Simulation summary

At the r²SCAN level, VPt3 (Pm-3m) shows an average DOS within approximately ±0.2 eV of the Fermi level of 0.937 states/eV per atom, a spin polarization near the Fermi level of 63.33 % and a largest local magnetic moment (spin contribution) of 1.685 μ_B. In experiments on VPt3 (phase not stated), the ordered moment is 1 μB (for V, 1.7 K, atomically ordered). At the GGA-PBEsol level, Cr2F5 (C2/c, #15) shows a unit-cell parameter a of 7.887 angstrom, a unit cell dimension b of 7.375 angstrom, a unit-cell edge length c of 7.087 angstrom, a mass density of 3.742 g/cc, a mean nearest-neighbour (NN) spacing of 1.914 angstrom and a conventional unit-cell parameter β of 121.1 degrees. When it is measured, a = 7.753, b = 7.523, c = 7.448 Å (2 K, neutron powder diffraction, on the paper's own axes). At the r²SCAN level, ordered Sn0.2Si0.8C (I-4m2, #119) shows a volume per atom of 11.3 Å³ per atom. According to DFT-LDA, GeSc2TeS3 (Imm2, #44) (+3.6% isotropic strain within the (001) plane) has a strain energy Es of 25.23 meV atom⁻¹ and an avg. in-plane stress (+ = tension) of 5.162 GPa. According to PET-MAD-S 1.6 (machine-learned potential), MgZnSe2 (Cm) (+1.6% biaxial strain in the (100) plane, other dimensions held) has a strain energy Es of 4.697 meV atom⁻¹ and an avg. in-plane stress (+ = tension) of 1.857 GPa. At the GGA-PBE level, Ni2LuB2C (I4/mmm, #139) (-1% isotropic strain within the (110) plane) shows an average DOS within approximately ±0.2 eV of the Fermi level of 0.482 states/eV per atom, a strain energy Es of 2.627 meV atom⁻¹ and an avg. in-plane stress (+ = tension) of -4.039 GPa. At the MACE-MPA-0 (machine-learned potential) level, Ba2CsAsCl2 (P-6m2, #187) shows a volume per atom of 39.3 Å³ per atom. According to GGA-PBEsol, NiSi (P63/mmc, #194) (optimized from the NiAs prototype) has a volume per atom of 12.5 Å³ per atom. In experiments on NiSi (Pnma), the volume is 12.10 Å³/atom (diffraction). According to Tersoff (force field), Si3C (R3m) has a lowest optical phonon frequency at Γ (imaginary shown as negative) of 235.5 cm⁻¹. At the r²SCAN level, ordered W0.5Mo0.5O3 (Imma, #74) (+1% [010] uniaxial strain) shows a unit-cell parameter a of 7.493 angstrom, a unit cell dimension b of 7.562 angstrom, a unit-cell edge length c of 7.995 angstrom, a mass density of 5.510 g/cc, a mean nearest-neighbour (NN) spacing of 1.816 angstrom and a minimum first-shell distance around Mo of 1.722 angstrom. According to GGA-PBEsol, WMoSi4 (Cmmm) (+3% biaxial strain in the (100) plane) (remark: without LO-TO splitting) has an ω_max(Γ) of 408 cm⁻¹. At the r²SCAN+D3(BJ) level, ScHO2 (Cmc21) (at 4 GPa) (remark: doubtful) shows a mh* (harmonic average over directions) of 1.044 m0. At the GGA-PBE level, Nb2ZrHfO8 (Pm, #6) (-0.75% [001] uniaxial strain) (remark: doubtful) shows an average DOS within approximately ±0.4 eV of the Fermi level of 0.429 states/eV per atom. At the SCAN level, NiIr2CoSi4 (Pm, #6) shows a calculated E_gap of 0.00 eV. According to optB88-vdW, Al2CoMn (P4/mmm, #123) (-2.4% isotropic strain within the (110) plane) has an average DOS within approximately ±0.2 eV of the Fermi level of 0.625 states/eV per atom, an average Fermi velocity of 3.291 10⁵ m/s, a spin polarization near the Fermi level of -57.64 % and a largest local magnetic moment (spin contribution) of 1.463 μ_B. At the PET-MAD-S 1.6+D3(BJ) (machine-learned potential) level, MoWS2Se2 (Cm, #8) (uniaxial ε_[010] = +1.6%, ε⊥ = 0) shows a strain energy Es of 3.000 meV atom⁻¹ and a uniaxial tensile stress (negative in compression) of 3.162 GPa. According to DFT-LDA, B2NP (P3m1, #156) (remark: doubtful: it includes the strain energy of another functional's geometry) has a formation energy from the elements of -0.11 eV per atom. At the GGA-PBE level, hexagonal WC (P-6m2) (-1% biaxial strain in the (0001) plane) shows a unit-cell parameter a of 2.895 angstrom, a unit-cell edge length c of 2.860 angstrom, a mass density of 15.66 g/cc, a mean nearest-neighbour (NN) spacing of 2.200 angstrom, a minimum first-shell distance around W of 2.200 angstrom and a first-shell W bond distance (max.) of 2.200 angstrom. In experiments on unstrained WC (P-6m2), the density is 15.7 g/cm³ (pore-free). In experiments on unstrained WC (hexagonal, P-6m2), a = 2.91, c = 2.84 Å. According to CHGNet 0.3.0 (machine-learned potential), GeSi2N4 (Imma) (-1.2% uniaxial strain along [100]) has a strain energy Es of 1.235 meV atom⁻¹ and a uniaxial tensile stress (negative in compression) of -3.677 GPa. According to MACE-MPA-0 (machine-learned potential), In2Ti4CO (P-3m1, #164) has an elastic stiffness c44 of 64.64 GPa, a Poisson's ratio (Hill) of 0.298, a longitudinal sound velocity vl (polycrystalline) of 5.975 km s⁻¹, a transverse wave speed cT in a polycrystalline solid of 3.208 km s⁻¹ and a Debye temperature from elastic constants of 433.1 K. According to SCAN, AsAl2BN4 (Cm) (at 4 GPa) has a mh* (harmonic average over directions) of 1.018 m0. According to GGA-PBEsol, Al2ScN3 (P63mc, #186) has a volume per atom of 11.6 Å³ per atom. At the GGA-PBE level, Ru3NbTi2 (P4/mmm, #123) shows an average DOS within approximately ±0.2 eV of the Fermi level of 0.555 states/eV per atom. At the DFT-LDA level, ZnScInO4 (R3m, #160) shows a calculated minimum direct band gap of 1.924 eV. At the LAK level, InAgNi (P3m1, #156) shows an average DOS within approximately ±0.2 eV of the Fermi level of 0.442 states/eV per atom. At the rev-vdW-DF2 level, dolomite-type BaB2TiO6 (R-3) (+3% uniaxial strain along [0001]) shows a calculated minimum direct band gap of 2.749 eV. At the GGA-PBEsol level, MnFeNi2 (Pmmm) (+2.4% biaxial strain in the (001) plane, other dimensions held) (remark: not the ground state) shows a magnetic moment per atom of 1.37 μ_B/atom. According to GGA-PBE, Li2H2PCl (Pm, #6) has a unit-cell parameter a of 3.769 angstrom, a unit cell dimension b of 3.464 angstrom, a unit-cell edge length c of 6.842 angstrom, a mass density of 1.530 g/cc, a mean nearest-neighbour (NN) spacing of 1.915 angstrom and a conventional unit-cell parameter β of 90.49 degrees. According to revPBE, SiSn (P63/mmc) (remark: doubtful) has an energy relative to the Cm phase of 60.13 meV atom⁻¹. According to HSE, FeMg3F8 (Cmmm, #65) has a calculated E_gap of 4.40 eV. At the r²SCAN level, InTi2C (P63/mmc, #194) shows an average DOS within approximately ±0.2 eV of the Fermi level of 0.284 states/eV per atom. According to GGA-PBE, NiCo2IrSi4 (Pm, #6) has an average DOS within approximately ±0.2 eV of the Fermi level of 0.410 states/eV per atom.